At the PET-OMAD-S (machine-learned potential) level, ilmenite CdO3Sn [R-3, no. 148] shows a shear modulus (Hill average) of 41.25 GPa, a Young's modulus (Hill average) of 112.6 GPa, an elastic constant C11 of 248.0 GPa, an elastic constant C12 of 134.6 GPa, an elastic constant C13 of 93.24 GPa and an elastic constant C33 of 161.1 GPa.
At the DFT (PBEsol) level, CdSe2Zn [P-4m2, no. 115] (at p = 2 GPa) shows a lattice constant a of 4.079 Å, a lattice constant c of 5.864 Å, a density of 5.713 g/cm³, a mean distance to the nearest neighbour of 2.474 Å, a shortest distance from Zn to its first shell of neighbours of 2.433 Å and a longest distance from Zn to its first shell of neighbours of 2.433 Å.
According to DFT (PBEsol), MoSTe [F-43m, no. 216] has a volume of 21.7 Å³ per atom.
At the DFT (PBEsol) level, STeZn2 [P3m1, no. 156] (at p = 0.5 GPa) (remark: doubtful: the gap is so narrow that the bands may be inverted) shows a hole mass (harmonic mean over directions) of 0.222 m_e.
At the DFT (PBEsol) level, delafossite CuAlO2 [R-3m] (at 8 GPa) shows a calculated band gap of 2.09 eV.
According to WC, NiZn3 [P4/mmm, no. 123] (same cell size and shape as NiCu3) (remark: doubtful) has a mean Fermi velocity of 6.743 10⁵ m/s.
At the r²SCAN+D4 level, BrKO3 [R3m, no. 160] ((0001) biaxial strain, ε = +3.6%) shows a calculated band gap of 4.25 eV.
When Si2Sr (I41/amd) is measured, the formation enthalpy is -120.9 kJ/mol (298 K, Knudsen effusion mass spectrometry and weight loss). At the RPBE level, Si2Sr [P6/mmm, no. 191] shows an energy of formation of -0.27 eV per atom.